Simulation summary

When Cu2CdSnO4 (P-3m1, no. 164) (-0.75% biaxial strain in the (0001) plane) is calculated with DFT-LDA, the magnetic moment per atom is 0.1 μB per atom.
When In2PAs (P-4m2, no. 115) (+0.8% biaxial strain in the (110) plane) is calculated with GFN1-xTB (tight binding), the mean atomic volume is 27 Å³ per atom.
We ran DFT (PBE) on HfNbCN (P3m1) and found that its mean atomic volume is 12 Å³ per atom.
We ran DFT (PBEsol) on Ni4GeSi3 (R3, no. 146) and found that its mean atomic volume is 12 Å³ per atom.
When CrZnTe2 (R-3m, no. 166) is calculated with DFT (PBEsol) (remark: not the ground state), the density of states N(E) averaged over approximately E_F ± 0.2 eV is 0.451 states/eV per atom, the average Fermi velocity is 4.363 10⁵ m/s, the spin polarization near E_F is 7.56 % and the largest on-site spin moment is 3.206 Bohr magnetons.
We ran r2SCAN meta-GGA on Ge2SbInTe5 (P3m1) (P3m1 order with 10% unlike pairs) (remark: doubtful: it includes the strain energy of another functional's geometry) and found that its energy relative to the P3m1 ordering with 20% unlike pairs is 8.922 meV atom⁻¹.
When PbSrTi2O6 (Fm-3m, no. 225) is calculated with r2SCAN meta-GGA, the heat of formation is -3.0 eV/atom.
We ran rev-vdW-DF2 on WMoTe4 (P-6m2) and found that its mean atomic volume is 25 Å³ per atom.
When Ir3In (Pm-3m, no. 221) is calculated with rev-vdW-DF2, the mean atomic volume is 16 Å³ per atom.
We ran DFT (PBEsol) on Ba2Fe2OS2F2 (I4/mmm, no. 139) and found that its density of states N(E) averaged over approximately E_F ± 0.2 eV is 0.423 states/eV per atom and its largest on-site spin moment is 3.154 Bohr magnetons.
When orthorhombic perovskite LaCrO3 (spins alternating (010) planes) is calculated with HSE06 hybrid DFT, the computed lowest direct bandgap is 3.785 eV and the largest on-site spin moment is 2.429 Bohr magnetons. In experiments on LaCrO3 (Pnma), the ordered moment is 2.8 μB (powder, for Cr, neutron diffraction). In experiments on LaCrO3 (orthorhombic, Pnma), the optical gap is 3.4 eV (optical measurement).
When PtPd2NiSi4 (Pm, no. 6) (-2.4% biaxial strain in the (001) plane) is calculated with PET-OMat-S (machine-learned potential), the mean atomic volume is 14 Å³ per atom.